First-principles data

Experiment gives Ni3(BO3)2 (Pnnm) a volume of 9.07 Å³/atom (diffraction). At the r2SCAN+U level, nickel orthoborate (space group Pnnm, orthorhombic) shows a V/N of 9 Å^3/atom.

As measured, Pb (Fm-3m) has a longitudinal speed of sound of 1960 m/s, or 1.96 km/s (298 K, rolled), a transverse speed of sound of 700 m/s (293 K) and a Debye temperature of 88 K (fcc, 298 K). According to vdW-DF3-opt2, fcc lead has a longitudinal sound velocity of 2.32 km/s, a transverse speed of sound of 1.04 km/s and a Debye temperature (ΘD) of 109 K.

According to RPBE, Hg3 Te4 Tl2 (space group C2/c, monoclinic) (remark: it relaxed far from the starting structure) has a formation enthalpy of -0.2 eV per atom.

Experimentally, GdScS3 (Pnma) has a band gap of 2.1 eV (optical band gap). At the LDA level, GdScS3 (space group Pnma) shows a calculated minimum direct band gap of 1.09 eV.